TiSi2C3 in P3m1, -0.75% biaxial strain in the (0001) plane / hybrid DFT (HSE06) / calculated lowest direct bandgap: 2.067 eV
BaAlSiH in P3m1 / HSE06@PBE / calculated lowest direct bandgap: 1.737 eV
HfSiC2 in P3m1 / HSE06@PBE / calculated lowest direct bandgap: 2.096 eV
zinc(II) oxide (ZnO), at 5 GPa / DFT (PBE) / calculated lowest direct bandgap: 0.937 eV [experiment: ZnO (wurtzite, P63mc) at ambient pressure: band gap = 3.38 eV]
aluminium arsenide (AlAs), -0.5% uniaxial strain along [111] / PBEsol+D3(BJ)+SOC / calculated lowest direct bandgap: 1.827 eV [experiment: unstrained AlAs (zincblende, F-43m): smallest direct gap = 3.14 eV (300 K, transmission)]
zinc silicon nitride (ZnSiN2) in R-3m / HSE06@PBE / calculated lowest direct bandgap: 4.295 eV
normal spinel magnesium aluminum oxide / HSE06@PBE / calculated lowest direct bandgap: 7.058 eV
carborundum (SiC) in P3m1 / hybrid DFT (HSE06) / calculated lowest direct bandgap: 3.923 eV [experiment: SiC (3C, F-43m): smallest direct gap = 6.0 eV (298 K)]
Cu2O in Pn-3m, +1% biaxial strain in the (001) plane / HSEsol / calculated lowest direct bandgap: 2.022 eV [experiment: unstrained Cu2O (Pn-3m): band gap = 2.1 eV (298 K)]
SnPdTi in F-43m, on the lattice of HfPdSn / GLLB-SC / calculated lowest direct bandgap: 1.262 eV
RhNaRb2F6 in Fm-3m / GW (G0W0 from PBE) / calculated lowest direct bandgap: 5.660 eV
AlBNP in P3m1 / HSE06@PBE / calculated lowest direct bandgap: 2.173 eV
AlBAs2 in P-4m2 / LDA (VWN) / calculated lowest direct bandgap: 0.601 eV
ordered Mg0.75Zn0.25O in Pm-3m, -2% biaxial strain in the (001) plane / DFT (PBE) / calculated lowest direct bandgap: 3.326 eV
wurtzite magnesium selenide in P6_3mc, at 4.5 GPa / DFT-LDA / calculated lowest direct bandgap: 2.845 eV [experiment: MgSe (zinc blende, F-43m) at ambient pressure: band gap = 4.05 eV (300 K)]
InSc2N3 in I4/mmm / PBE0 / calculated lowest direct bandgap: 2.331 eV
B2NP in P-4m2, -1% biaxial strain in the (001) plane / PBE0@PBE / calculated lowest direct bandgap: 2.786 eV
cubic boron monoarsenide in F-43m, +1% biaxial strain in the (001) plane / DFT (PBEsol) / calculated lowest direct bandgap: 3.080 eV [experiment: unstrained BAs (zinc blende, F-43m): smallest direct gap = 4.12 eV (300 K, spectroscopic ellipsometry)]
Al2NP in P3m1 / hybrid DFT (HSE06) / calculated lowest direct bandgap: 0.171 eV
cubic antiperovskite Ca3NSb, +1.6% uniaxial strain along [001], other dimensions held / hybrid DFT (HSE06) / calculated lowest direct bandgap: 1.083 eV
CaCd2As2 in P-3m1, on the lattice of CaCd2P2 / DFT (PBE) / calculated lowest direct bandgap: 0.406 eV
MgB2C2 in P-3m1 / LDA (VWN) / calculated lowest direct bandgap: 2.935 eV
cubic lithium sulphide / GW (G0W0 from PBEsol) / calculated lowest direct bandgap: 6.007 eV
zinc(II) selenide (ZnSe) / DFT (PBEsol) / calculated lowest direct bandgap: 1.233 eV [experiment: band gap = 2.7 eV (zincblende, 298 K)]